P1 Ru1 Sc2 (Amm2) was studied in BEEF-vdW, where its density of states within about 0.2 eV of the Fermi energy equals 0.642 states/eV per atom and its average band velocity magnitude at EF equals 2.898 10⁵ m/s.
Within HSE06, Co1 Pt8 (I4/mmm) (under biaxial strain of -0.75% in the (001) plane) is found to have a density of states within about 0.2 eV of the Fermi energy of 0.612 states/eV per atom, a spin polarization around the Fermi energy of 0.70 % and a largest local spin magnetic moment μ_spin of 2.517 Bohr magnetons.
Within r2SCAN+rVV10, hcp Ni (P63/mmc) ([1-100]–[11-20] shear strain: +3%) is found to have a density of states within about 0.2 eV of the Fermi energy of 1.474 states/eV per atom, an average band velocity magnitude at EF of 2.622 10⁵ m/s, a spin polarization around the Fermi energy of -80.29 % and a largest local spin magnetic moment μ_spin of 0.696 Bohr magnetons. In the lab, unstrained Ni (Fm-3m) shows an ordered moment of 0.62 μB (for Ni, neutron scattering).
Zr4N3 (R-3m) was studied in PBEsol, where its density of states within about 0.2 eV of the Fermi energy equals 0.582 states/eV per atom.
Within PBEsol, Ca1 Ga3 Ir1 (I4mm) is found to have a density of states within about 0.2 eV of the Fermi energy of 0.479 states/eV per atom, a modulus of rigidity (Hill average) of 24.54 GPa, a Young's modulus (Voigt–Reuss–Hill average) of 66.81 GPa, an elastic modulus C11 of 104.1 GPa, an elastic modulus C12 of 48.10 GPa and an elastic modulus C13 of 78.41 GPa.
Within PBEsol, Zr2CO (P4/mmm) is found to have a density of states within about 0.2 eV of the Fermi energy of 0.358 states/eV per atom, an average band velocity magnitude at EF of 7.492 10⁵ m/s, a modulus of rigidity (Hill average) of 140.0 GPa, a Young's modulus (Voigt–Reuss–Hill average) of 350.9 GPa, an elastic modulus C11 of 406.9 GPa and an elastic modulus C12 of 212.2 GPa.
Mg3HgO4 (P4/mmm) was studied in rMS-RPBEl, where its density of states within about 0.2 eV of the Fermi energy equals 0.055 states/eV per atom.
Within r2SCAN, In1 Ta1 Zr2 (P4/mmm) is found to have a density of states within about 0.2 eV of the Fermi energy of 0.939 states/eV per atom, an average band velocity magnitude at EF of 3.529 10⁵ m/s, a polarization-averaged intraband plasma energy of 4.213 eV, a Drude ħω_p (ab-plane component) of 4.797 eV, an unscreened plasma frequency along c of 2.688 eV and a direction-averaged ρλ of 11.41 10⁻¹⁶ Ω m².
Within r2SCAN, Cu1 In1 Pd2 (Fm-3m) is found to have a density of states within about 0.2 eV of the Fermi energy of 0.381 states/eV per atom and an average band velocity magnitude at EF of 8.629 10⁵ m/s.
Co2 Hf1 In1 (Fm-3m) was studied in LDA, where its density of states within about 0.2 eV of the Fermi energy equals 0.691 states/eV per atom, its average band velocity magnitude at EF equals 2.964 10⁵ m/s, its spin polarization around the Fermi energy equals 16.12 % and its largest local spin magnetic moment μ_spin equals 0.454 Bohr magnetons.
Co1 La1 Si2 (Cmcm) was studied in PBEsol, where its density of states within about 0.2 eV of the Fermi energy equals 0.589 states/eV per atom, its spin polarization around the Fermi energy equals 21.62 % and its largest local spin magnetic moment μ_spin equals 0.416 Bohr magnetons.
Within optB88-vdW, Pt1 Se6 Sn1 Ti1 (P3m1) (under biaxial strain of +1.2% in the (0001) plane) is found to have a density of states within about 0.2 eV of the Fermi energy of 0.281 states/eV per atom, a ΔE vs. the undeformed cell of 2.641 meV atom⁻¹ and an avg. in-plane stress (+ = tension) of 1.494 GPa.
Pd1 Pt1 Si4 (P4/mmm) was studied in r2SCAN, where its density of states within about 0.2 eV of the Fermi energy equals 0.286 states/eV per atom.
Within optB88-vdW+SOC, HfTi2Se6 (R-3) is found to have a density of states within about 0.2 eV of the Fermi energy of 0.269 states/eV per atom.
Within r2SCAN, Hf1 Mo4 Sc1 (F-43m) is found to have a density of states within about 0.2 eV of the Fermi energy of 0.698 states/eV per atom, a polarization-averaged intraband plasma energy of 5.095 eV and a direction-averaged ρλ of 10.18 10⁻¹⁶ Ω m².
Ga1 La1 Ni4 (Cmmm) was studied in r2SCAN, where its density of states within about 0.2 eV of the Fermi energy equals 0.458 states/eV per atom, its polarization-averaged intraband plasma energy equals 3.201 eV and its direction-averaged ρλ equals 20.67 10⁻¹⁶ Ω m².
Ag1 S3 Ta1 (Cmcm) was studied in r2SCAN, where its density of states within about 0.2 eV of the Fermi energy equals 0.019 states/eV per atom.
Within HSE06, Ni5 Ti1 (Cmmm) (uniaxial [001] strain of -3%) is found to have a density of states within about 0.2 eV of the Fermi energy of 0.488 states/eV per atom, a ΔE vs. the undeformed cell of 5.448 meV atom⁻¹ and a uniaxial stress σ (positive in tension) of -4.812 GPa.
Within r2SCAN, As1 Cu3 S4 (P-43m) (under biaxial strain of +1% in the (111) plane) is found to have a density of states within about 0.2 eV of the Fermi energy of 0.295 states/eV per atom, a ΔE vs. the undeformed cell of 1.752 meV atom⁻¹ and an avg. in-plane stress (+ = tension) of 1.434 GPa.
Within SG4, Cu2CdPbS2Se2 (C2) (+3.6% shear strain between [010] and [100]) is found to have a density of states within about 0.2 eV of the Fermi energy of 0.245 states/eV per atom, a ΔE vs. the undeformed cell of 2.353 meV atom⁻¹ and a shear component of the stress tensor of 0.906 GPa.
Within LDA, Cu1 Hf1 Si2 (P4/nmm) is found to have a density of states within about 0.2 eV of the Fermi energy of 0.395 states/eV per atom.
Within HSE06, AgF2 (P21/c) (-0.5% biaxial strain in the (001) plane) is found to have a density of states within about 0.2 eV of the Fermi energy of 0.392 states/eV per atom, a ΔE vs. the undeformed cell of 0.046 meV atom⁻¹ and an avg. in-plane stress (+ = tension) of -0.134 GPa.
Si5C (I-4m2) (+0.75% biaxial strain in the (001) plane) was studied in WC, where its density of states within about 0.2 eV of the Fermi energy equals 0.049 states/eV per atom.
Ag1 Au2 (I4/mmm) (using the Au2In cell parameters) was studied in PBEsol, where its density of states within about 0.2 eV of the Fermi energy equals 0.277 states/eV per atom, its average band velocity magnitude at EF equals 11.86 10⁵ m/s, its polarization-averaged intraband plasma energy equals 7.706 eV, its Drude ħω_p (ab-plane component) equals 7.520 eV, its unscreened plasma frequency along c equals 8.064 eV and its direction-averaged ρλ equals 10.53 10⁻¹⁶ Ω m².